crystal & space group & case & theory & remark & formation energy [eV/atom] & measured \\
\hline
ordered Sn0.75Ge0.25S2 & P2/m, monoclinic & - & PBE+D3(BJ) & - & -0.5 & - \\
HfReV & Imma, orthorhombic & - & PET-MAD-S 1.6 (machine-learned potential) & - & -0.4 & - \\
C5Nb5Ti & Cm, monoclinic & - & PET-OMat-S (machine-learned potential) & - & -0.7 & - \\
C3Ge9Sn4 & P3m1, trigonal & - & PET-OMAD-S (machine-learned potential) & - & 0.5 & - \\
PtS4V & P2/m, monoclinic & - & PBE+D3(BJ) & - & -0.6 & - \\
CHfN2Ti2 & I4mm, tetragonal & - & revPBE & doubtful: it includes the strain energy of another functional's geometry & -1.5 & - \\
CuNi & Fdd2, orthorhombic & - & PBE & doubtful: it includes the strain energy of another functional's geometry & 0.1 & - \\
O8W3Zr & P-4m2, tetragonal & - & revPBE & doubtful: it includes the strain energy of another functional's geometry & -1.9 & - \\
ordered Hf0.6Ti0.4O2 & I4/mmm, tetragonal & - & MACE-MPA-0 (machine-learned potential) & - & -3.3 & - \\
AuCuNiSn & F-43m & - & PBE & - & 0.2 & - \\
Hg2Ge2N3Cl3 & R3 & - & PBEsol+D3 & doubtful: it includes the strain energy of another functional's geometry & -0.1 & - \\
Mg2Pd & P6222 & - & PBEsol & - & -0.5 & - \\
Co3Ni2Pt2 & I4/mmm, tetragonal & - & PET-OMat-S (machine-learned potential) & - & 0.0 & - \\
B1 GaSb & - & - & PBE+D3(BJ) & doubtful: it includes the strain energy of another functional's geometry & 0.0 & GaSb (F-43m): formation enthalpy = -43.9 kJ/mol (298 K) \\
CNNbTa & P3m1, trigonal & - & PBEsol & - & -0.8 & - \\
InGaS3 & P63/mmc & - & r2SCAN & - & -0.7 & - \\
Hf2CoRu3Si4 & C222 & - & PBEsol & - & -0.7 & - \\
CNb & P6_3/mmc, hexagonal & - & PBE & - & -0.5 & CNb (Fm-3m): formation enthalpy = -140.7 kJ/mol (298 K) \\
PtNi4Si10 & R-3m & - & LAK & doubtful: it includes the strain energy of another functional's geometry & -0.2 & - \\
BAl3C3 & P63/mmc & - & PET-MAD-S 1.6 (machine-learned potential) & - & 0.6 & - \\
Al2Si2Y & P-3m1, trigonal & - & r²SCAN+rVV10 & doubtful: it includes the strain energy of another functional's geometry & -0.4 & - \\
SnSi2Ge3 & Cc & - & r2SCAN & - & 0.0 & - \\
GeHfO4 & P-3m1, trigonal & ordering with P3m1 symmetry, 38% of pairs unlike & r2SCAN & - & -2.5 & - \\
B20 NiSi & P213 & - & TPSS & doubtful: it includes the strain energy of another functional's geometry & -0.5 & NiSi (Pnma): formation enthalpy = -86.3 kJ/mol \\
CoF6MgSr & P-31c, trigonal & - & PBE+U & - & -3.5 & - \\
BiNaO6Ti2 & R3, rhombohedral & - & r2SCAN & - & -2.7 & - \\
BaO6SSi & F-43m, cubic & - & MACE-MPA-0 (machine-learned potential) & - & -1.4 & - \\
O3RuSr & P4/mmm, tetragonal & - & PBE & - & -1.8 & - \\
Hf2N4TaTi & P2/m, monoclinic & - & SCAN & doubtful: it includes the strain energy of another functional's geometry & -1.7 & - \\
SrSnTi2O6 & P4/mmm & - & LDA & doubtful: it includes the strain energy of another functional's geometry & -3.2 & - \\
ordered PbHf0.5Zr0.5O3 & P4/mmm, tetragonal & - & PBEsol & - & -2.5 & - \\
ordered Hg0.75Zn0.25 & Pm-3m, cubic & - & PBEsol & - & 0.1 & - \\